Simulation summary

Task: estimate the PBEsol result for ScSbSe (I4/mmm).
Answer: a-axis length 3.996 angstrom, c-axis lattice parameter 16.82 angstrom, crystal density 6.074 g/cc and mean NN distance 2.746 angstrom

Q: What does PET-OMAD-S (machine-learned potential) give for MgLu2HfO6 (R-3)?
A: The V/N is 13 Å^3/atom.

Q: What does HSE06 give for Ta2NbVN4 (Pmm2)?
A: The theoretical VBM–CBM gap is 0.0 eV.

Q: What does r2SCAN give for HfPt2Zn (P4/mmm)?
A: The heat of formation is -0.8 eV per atom.

Task: estimate the PET-OMAD-S (machine-learned potential) result for Sr2SbBr (R-3m).
Answer: C44 17.57 GPa, VRH Poisson's ratio 0.239, longitudinal wave velocity of the polycrystalline aggregate 3.197 km/s, speed of sound (shear waves, polycrystal) 1.873 km/s and Debye temperature from elastic constants 188.4 K

Q: What does WC give for Ti2N2O (I4/mmm)?
A: The compression modulus is 179 GPa.

Task: estimate the HSE06 result for Hf4Ir4Bi3Sb (P-43m).
Answer: theoretical VBM–CBM gap 0.5 eV

Q: What does PBEsol give for ordered Sr1.5Ca0.5Mg (P4/mmm)?
A: The electronic density of states near the Fermi level (within about 0.2 eV) is 0.957 states/eV per atom, the modulus of rigidity (Hill average) is 10.72 GPa, the VRH Young's modulus is 26.88 GPa, the C11 is 26.53 GPa, the C12 is 13.93 GPa and the C13 is 14.80 GPa.

Task: estimate the r2SCAN result for BaZnBO3F (P-6).
Answer: heat of formation -2.8 eV per atom

Q: What does PBEsol give for ZrCu2SiGe (Cmcm) (remark: doubtful: it relaxed to a cell whose proportions differ from the given one's by over 8%)?
A: The V/N is 15 Å^3/atom.

Task: estimate the HSE06 result for C40 chromium disilicide (P6_222) (-3% biaxial strain in the (0001) plane, other dimensions held).
Answer: theoretical VBM–CBM gap 1.4 eV
As measured, unstrained CrSi2 (hexagonal C40, P6222) has a band gap of 0.4 eV (quoted from earlier experiments).

Task: estimate the HSE06 result for tetragonal LiYO2.
Answer: V/N 13 Å^3/atom
In the lab, LiYO2 (P21/c) shows a volume of 12.87 Å³/atom (diffraction).

Q: What does r2SCAN give for K2NiF4-type barium orthostannate (+1.6% biaxial strain in the (001) plane, other dimensions held)?
A: The static dielectric constant is 20.

Q: What does PBEsol give for ordered Zn0.25Cd0.75P2 (P1)?
A: The electron effective mass is 0.48 m_e.

Task: estimate the PBEsol+DMFT result for TiMoS4 (Pm).
Answer: long-time d-shell moment in the paramagnet (maximum over sites) 0.261 Bohr magnetons, largest instantaneous d-electron local moment 1.760 Bohr magnetons and quasiparticle mass enhancement 1.146

Task: estimate the rVV10 result for W2TiMoTe8 (P-6m2) (remark: without LO-TO splitting).
Answer: maximum zone-center phonon frequency (no LO-TO splitting) 267 cm⁻¹